We ran PET-MAD-S 1.6 (machine-learned potential) on tetragonal HfZrN2 (P4mm, No. 99) (-1% equibiaxial strain in (001)) and found that its mean atomic volume is 11.7 A^3/atom. When hexagonal InVP2Br2 (P-6m2, No. 187) (-1% equibiaxial strain in (0001)) is calculated with LDA, the mean atomic volume is 21.5 A^3/atom. When trigonal HgZnS2 (P3m1, No. 156) is calculated with LDA, the mean atomic volume is 21.5 A^3/atom. When tetragonal SbCrO3 (P4mm, No. 99) (P = 6 GPa) is calculated with GGA-PBEsol, the calculated electronic band gap is 0.00 eV. When Sc5AlN6 (C2/m) is calculated with r²SCAN (remark: doubtful: it includes the strain energy of another functional's geometry), the enthalpy of formation is -2.02 eV/atom. We ran PBE+D3(BJ) on SnCl4 (P2/c) (+2.4% biaxial strain in the (001) plane, other dimensions held) (remark: doubtful) and found that its directional harmonic mean hole mass ⟨1/m_h*⟩⁻¹ is 2.555 m_0. When a two-dimensional crystal of AsSc3SeTe5 is calculated with LDA (remark: doubtful), the IP is 5.33 eV. We ran LDA on Li6MgCl8 (Fm-3m) (-0.75% biaxial strain in the (110) plane) and found that its density ρ is 2.354 g/cm^3, its average nearest-neighbor distance is 2.464 Å, its shortest bond length from Mg to its first coordination sphere is 2.445 Å, its longest Mg bond length in the first coordination shell is 2.449 Å and its out-of-plane strain normal to (110) is 0.465 %. We ran GGA-PBE on tetragonal MoRu2Co (P4/mmm, No. 123) (same cell size and shape as NbRu2Co) and found that its magnetization M is 0.00 Bohr magnetons per atom. We ran GGA-PBEsol on B2 TiCo (Pm-3m, No. 221) and found that its magnetization M is 0.35 Bohr magnetons per atom. We ran LAK on hexagonal W6CdPbSe6 (P-6, No. 174) (remark: doubtful: it includes the strain energy of another functional's geometry) and found that its enthalpy of formation is -0.21 eV/atom. We ran LDA on orthorhombic TaV3O8 (Pmmm, No. 47) (same cell size and shape as TaNb3O8) and found that its DOS within ~0.4 eV of E_F is 0.574 states/eV per atom, its spin polarization around the Fermi energy is 85.01 % and its maximum local spin moment is 1.571 Bohr magnetons. When orthorhombic Ge2SSe (Pmn21, No. 31) (shear strain of +2.4% between the [100] and [001] directions) is calculated with GGA-PBE (remark: doubtful: it includes the strain energy of another functional's geometry), the strain energy per atom is 1.281 meV atom⁻¹. When SnSi5 (Imm2) (-3% biaxial strain in the (001) plane, other dimensions held) is calculated with PET-OMAD-S (machine-learned potential) (remark: without LO-TO splitting), the highest phonon wavenumber at q = 0 (without LO–TO splitting) is 526 cm-1. We ran PET-OMAD-S (machine-learned potential) on rhombohedral AgInTe2 (R3m, No. 160) (-2.4% equibiaxial strain in (11-20)) and found that its mean atomic volume is 26.0 A^3/atom. Measurements on unstrained AgInTe2 (I-42d) find a volume of 33.02 Å³/atom (diffraction). We ran PBE+U on Eu2Y2Rh9Ge5 (R-3m) and found that its unit-cell parameter a is 5.655 Å and its unit-cell edge length c is 34.59 Å. We ran r²SCAN on wurtzite ZnS (P63mc, No. 186) (input structure: wurtzite (B4)) (remark: doubtful: it includes the strain energy of another functional's geometry) and found that its ΔE relative to P63mc (form 1) is 1.67 meV atom⁻¹. When tetragonal SnO2 (P42/nmc, No. 137) is calculated with HSE, the calculated electronic band gap is 2.44 eV. In the lab, SnO2 (phase not stated) shows a band gap of 3.6 eV (macroscopic bulk). When Ti2CTe2 (I4/mmm) is calculated with rev-vdW-DF2, the DOS within ~0.2 eV of E_F is 0.939 states/eV per atom. When In2NAs (R3m) (-1% biaxial strain in the (0001) plane) is calculated with GGA-PBE (remark: without LO-TO splitting), the highest phonon wavenumber at q = 0 (without LO–TO splitting) is 455 cm-1. When monoclinic GaAlN2 (Pm, No. 6) (+0.75% equibiaxial strain in (100)) is calculated with GGA-PBEsol, the calculated smallest direct gap is 2.121 eV. When Na3As-type Rb3Sb (uniaxial ε_[1-100] = -4.5%, ε_⊥ = 0) is calculated with GGA-PBEsol, the lowest optical-branch frequency at the BZ center (negative for an imaginary mode) is 29.92 cm-1. We ran GGA-PBEsol on monoclinic Pb4GeSn3 (P2, No. 3) (uniaxial strain ∥ [001]: -2%) and found that its mean atomic volume is 35.8 A^3/atom. When α-Co (+1.6% equibiaxial strain in (0001)) is calculated with r²SCAN, the lowest optical-branch frequency at the BZ center (negative for an imaginary mode) is -268.6 cm-1. When TiVSi4 (F222) (+1% biaxial strain in the (100) plane) is calculated with r²SCAN, the DOS within ~0.2 eV of E_F is 0.329 states/eV per atom, the strain energy per atom is 3.332 meV atom⁻¹ and the ⟨σ_∥⟩ (tension positive) is 3.965 GPa. When tetragonal RbAgO (P4/nmm, No. 129) is calculated with LDA, the lowest optical-branch frequency at the BZ center (negative for an imaginary mode) is -65.06 cm-1. We ran LDA on zincblende AlP (F-43m, No. 216) and found that its mean atomic volume is 20.2 A^3/atom. We ran GGA-PBEsol on monoclinic CdZnW2O8 (P2, No. 3) (+3% equibiaxial strain in (100)) (remark: doubtful) and found that its average electron effective mass is 2.17 m_0. We ran PET-MAD-S 1.6 (machine-learned potential) on a two-dimensional crystal of GeSb2Te4 (uniaxial strain of +2% parallel to the shortest primitive vector, no Poisson relaxation) and found that its strain energy per atom is 2.131 meV atom⁻¹ and its uniaxial membrane stress (negative in compression) is 1.494 N/m. We ran GGA-PBE on edgarbaileyite (Hg6Si2O7) (uniaxial ε_[010] = +1%, ε_⊥ = 0) and found that its directional harmonic mean hole mass ⟨1/m_h*⟩⁻¹ is 0.689 m_0. When tetragonal BaAl4 (I4/mmm, No. 139) (+4.5% equibiaxial strain in (001)) is calculated with RPBE, the mean atomic volume is 25.4 A^3/atom. When a two-dimensional crystal of MnPS3 is calculated with r²SCAN (remark: not the ground state), the maximum local spin moment is 4.330 Bohr magnetons.